Computed values

Task: estimate the DFT-LDA result for LiMg2Mn3O8 (space group R3m, rhombohedral).
Answer: magnetic moment 0.6 μB/atom

Task: estimate the DFT (PBE) result for GdAgS2 (space group R3m, rhombohedral).
Answer: magnetic moment 1.8 μB/atom

Q: What does vdW-DF-C09 give for FeMoPPb (space group Pm, monoclinic)?
A: The magnetic moment is 0.2 μB/atom.

Task: estimate the DFT (PBE) result for ZnMn2Se4 (space group Fd-3m, cubic) (+2.4% biaxial (001) strain at constant perpendicular cell length).
Answer: magnetic moment 1.1 μB/atom

Q: What does DFT (PBEsol) give for InBi2FeO6 (space group R3, rhombohedral)?
A: The magnetic moment is 0.5 μB/atom.

Task: estimate the rev-vdW-DF2 result for MnSiF6 (manganese hexafluorosilicate) (space group P4/mmm, tetragonal).
Answer: magnetic moment 0.6 μB/atom

Q: What does DFT (PBE) give for TmCu2In (space group Fm-3m)?
A: The magnetic moment is 0.4 μB/atom.

Q: What does DFT (PBE) give for PtNi3 (space group Cmmm, orthorhombic) ([010], [100] shear strain component = +4.5%)?
A: The magnetic moment is 0.6 μB/atom.
Experimentally, unstrained Ni0.75Pt0.25 (alloy) has a saturation moment per atom of 0.44 μB.

Q: What does r2SCAN meta-GGA give for BaLa3Ni2O8 (space group Amm2, orthorhombic)?
A: The magnetic moment is 0.2 μB/atom.

Q: What does DFT-LDA give for Fe3Mn (space group P4/mmm, tetragonal)?
A: The magnetic moment is 1.7 μB/atom.

Q: What does PBE+U give for LiFeS2O8 (space group C2/m, monoclinic) (under 2 GPa pressure)?
A: The magnetic moment is 0.4 μB/atom.

Q: What does DFT-LDA give for KCoF3 (potassium cobalt trifluoride) (space group P4/mmm, tetragonal) (under 4.5 GPa pressure)?
A: The magnetic moment is 0.0 μB/atom.

Q: What does rSCAN give for YBaCuFeO5 (space group P4mm, tetragonal)?
A: The magnetic moment is 0.5 μB/atom.

Task: estimate the LAK result for Pd3Fe (space group C2/m).
Answer: magnetic moment 1.0 μB/atom
Measurements on Pd3Fe (Pm-3m) find a saturation moment per atom of 1.09 μB (experimental moment per formula unit).

Q: What does DFT (PBEsol) give for antifluorite K2ReBr6 (space group Fm-3m) (+1.2% biaxial strain in the (001) plane) (remark: not the ground state)?
A: The magnetic moment is 0.3 μB/atom.

Task: estimate the DFT (PBEsol) result for Fe2RuPt (space group P4/mmm, tetragonal) (under 2 GPa pressure).
Answer: magnetic moment 1.4 μB/atom